DFT results

CuBiO2 (P4/nmm, No. 129) was studied in HSE06, where its atomic volume equals 12.9 Å³/atom.

Within PBE, SnAs2S5 (C2, No. 5) is found to have a net magnetic moment μ of 0.00 μB/atom.

NaCdAs (Pnma) was studied in PBE, where its atomic volume equals 23.4 Å³/atom. As measured, NaCdAs (Pnma) has a volume of 22.71 Å³/atom (diffraction).

WCrCl6 (R-3, No. 148) was studied in r2SCAN+U, where its calculated density equals 4.27 g/cm^3 and its decomposition energy (negative if stable) equals 98 meV atom⁻¹.